Simulation summary

Pt3CoGe4 (Pm), (001) in-plane biaxial strain of +2.25% by r2SCAN meta-GGA => strain energy Es 12.33 meV per atom, average in-plane stress (tensile positive) 5.528 GPa
PtKCsCl3Br3 (R3m), at the lattice parameters of CsRbPtCl3Br3 by DFT (PBE) => Hill shear modulus 4.05 GPa, isotropic Young's modulus in the Voigt–Reuss–Hill (VRH) scheme 10.25 GPa, elastic stiffness constant C11 12.58 GPa, elastic stiffness constant C12 4.59 GPa, elastic stiffness constant C13 3.83 GPa
NiCo4Si10 (I4/mmm), (110) in-plane biaxial strain of -2% by DFT (PBEsol) => strain energy Es 6.938 meV per atom, average in-plane stress (tensile positive) -4.509 GPa
GeHgSTe (P4/mmm) by DFT (PBEsol) => DOS near EF (about ±0.2 eV) 0.263 states/eV per atom, Hill shear modulus 26.97 GPa, isotropic Young's modulus in the Voigt–Reuss–Hill (VRH) scheme 71.07 GPa, elastic stiffness constant C11 118.8 GPa, elastic stiffness constant C12 71.68 GPa, elastic stiffness constant C13 25.25 GPa
Cu3Ag2Pt (P4mm) by PET-OMat-S (machine-learned potential) (remark: without LO-TO splitting) => highest optical phonon frequency at Γ 226 cm^-1
Al3As2Sb (P3m1), (0001) in-plane biaxial strain of -0.5% by r2SCAN meta-GGA => hole effective mass (harmonic mean over directions) 0.300 m_0, strain energy Es 0.612 meV per atom, average in-plane stress (tensile positive) -0.777 GPa
double perovskite Ba2MgWO6 (Fm-3m), +1.6% biaxial strain in the (001) plane, other dimensions held by DFT (PBEsol) => lowest Γ-point phonon frequency excluding acoustic modes (imaginary reported as negative) 105.4 cm^-1, mean electronic dielectric constant ε∞ 4.570, polarization-averaged long-wavelength refractive index 2.138, refractive index difference ne − no -0.003
NbTaO5 (Pm), (001) in-plane biaxial strain of -1.5% by DFT (PBEsol) => calculated lowest direct bandgap 2.700 eV
Ru2RhCoAl4 (P4/mmm) by DFT (PBE) => mean atomic volume 13.1 Å³ per atom
cubic Ca3AsI3 (Pm-3m) by r2SCAN meta-GGA => E_form -1.78 eV atom⁻¹
rock salt zirconium(III) nitride by DFT (PBEsol) => elastic stiffness constant C44 124.0 GPa, polycrystalline Poisson's ratio ν (Hill average) 0.250, longitudinal sound velocity vl (polycrystalline) 8.104 km/s, shear sound speed (polycrystalline) 4.679 km/s, Debye characteristic temperature from elastic data 679.1 K; vs experiment: C44 = 138 GPa (rock salt), Poisson's ratio = 0.26, Debye temperature = 515 K (calorimetric, heat capacity)
VTiBa2O6 (P4/mmm), +1% [001] uniaxial strain by DFT (PBEsol) => net magnetic moment μ 0.06 μB per atom
NbWTa3C5 (Imm2) by DFT (PBEsol) => mean atomic volume 10.8 Å³ per atom
Zn2SSe (P3m1), -0.5% uniaxial strain along [0001] by DFT (PBEsol) => hole effective mass (harmonic mean over directions) 0.341 m_0, strain energy Es 0.201 meV per atom, axial stress under uniaxial loading (tensile positive) -0.536 GPa
MnSi (P213), on the lattice of RhSi by DFT-LDA => net magnetic moment μ 0.65 μB per atom; vs experiment: unstrained MnSi (P213): saturation moment per atom = 0.2 μB (magnetization measurement)
SnO2 (tin(IV) oxide) (P3_221) by DFT (PBEsol) => lowest Γ-point phonon frequency excluding acoustic modes (imaginary reported as negative) 96.28 cm^-1, mean electronic dielectric constant ε∞ 3.970, polarization-averaged long-wavelength refractive index 1.993; vs experiment: SnO2 (rutile, P42/mnm): electronic permittivity = 3.9, refractive index = 2 (approximate)
PtPdCo (P3m1) by r2SCAN meta-GGA => calculated Eg 0.00 eV
AlNbN2 (P-3m1), (0001) in-plane biaxial strain of -1.2% by DFT (PBEsol) => calculated Eg 0.00 eV
Ga2In5NAs6 (R3m) by DFT (PBEsol) => E_form -0.10 eV atom⁻¹
ordered Zr0.5Ti0.5Si (Pmc2_1), (001) in-plane biaxial strain of +2.4% by SevenNet-l3i5 (machine-learned potential) => strain energy Es 13.06 meV per atom, average in-plane stress (tensile positive) 5.106 GPa
Nb3MoRu5Co3 (Pmm2) by MACE-MPA-0 (machine-learned potential) => mean atomic volume 14.3 Å³ per atom
NaTaO3 (sodium metatantalate) (R3c) by r2SCAN meta-GGA => E_form -2.89 eV atom⁻¹; vs experiment: NaTaO3 (orthorhombic perovskite, Pnma): formation enthalpy = -1378 kJ/mol (powder, 298 K, oxide melt solution calorimetry with thermochemical cycle)
ordered Ga0.5Al0.5P (P3m1) by DFT (PBE) => Hill shear modulus 47.84 GPa, isotropic Young's modulus in the Voigt–Reuss–Hill (VRH) scheme 119.5 GPa, elastic stiffness constant C11 149.6 GPa, elastic stiffness constant C12 51.07 GPa, elastic stiffness constant C13 35.37 GPa
CdS (P63mc) by PBE+D3 => electron band mass 0.12 m_0; vs experiment: CdS (phase not stated): electron mass = 0.21 m_e (weighted average over directions)